Calculated properties

When unstrained PbTe (Fm-3m) is measured, the highest zone-centre phonon is 31.69 cm⁻¹ (300 K, zone-centre TO phonon). At the PBE level, rock-salt lead telluride (under uniaxial strain of -1.5% in the [111] direction) (remark: without LO-TO splitting) shows a highest-frequency Γ mode without LO–TO splitting of 34 cm⁻¹.